DFT results

With PET-MAD-S 1.6 (machine-learned potential), we obtain for ordered Ta<sub>0.5</sub>Nb<sub>0.5</sub>Ge<sub>2</sub> (F222, orthorhombic) a bulk modulus of 136 GPa.

With GFN1-xTB (tight binding), we obtain for N<sub>8</sub>PbSi<sub>5</sub> (F-43m, cubic) a bulk modulus of 201 GPa.

With PET-OMAD-S+D3(BJ) (machine-learned potential), we obtain for AlOCl (Pmmn) a bulk modulus of 58 GPa.

With DFT (PBE), we obtain for rock-salt TiC (Fm-3m) a bulk modulus of 254 GPa. In experiments on TiC (Fm-3m), the bulk modulus is 242 GPa (rock-salt).

Calculations on Ga2CS (R3m) with MACE-MPA-0 (machine-learned potential) yield a bulk modulus of 75 GPa.

Calculations on InN (P6<sub>3</sub>/mmc, hexagonal) with DFT-LDA yield a bulk modulus of 174 GPa. Experiment gives InN (P63mc) a bulk modulus of 126 GPa (powder).

Calculations on rock-salt BiLa (in the LaSb lattice) with DFT (PBEsol) yield a bulk modulus of 66 GPa. When BiLa (rock salt (B1), Fm-3m) is measured, the bulk modulus is 52 GPa (powder, high-pressure synchrotron XRD).

Calculations on ordered Sn<sub>0.25</sub>Si<sub>0.75</sub>C (P-43m, cubic) with GFN1-xTB (tight binding) yield a bulk modulus of 191 GPa.

With PET-MAD-S 1.6 (machine-learned potential), we obtain for ordered Si<sub>3.5</sub>Ge<sub>1.5</sub>C<sub>2</sub> (R3m, rhombohedral) a bulk modulus of 125 GPa.

Calculations on wurtzite InP (P6<sub>3</sub>mc, hexagonal) with DFT (PBEsol) yield a bulk modulus of 67 GPa. Experimentally, InP (cubic, F-43m) has a bulk modulus of 71 GPa.

Calculations on CoMn<sub>6</sub>Mo (P-6m2, hexagonal) with MACE-MPA-0 (machine-learned potential) yield a bulk modulus of 145 GPa.

With RPBE, we obtain for ordered Cd<sub>0.25</sub>Zn<sub>0.75</sub>Se<sub>0.25</sub>Te<sub>0.75</sub> (Pmm2, orthorhombic) a bulk modulus of 39 GPa.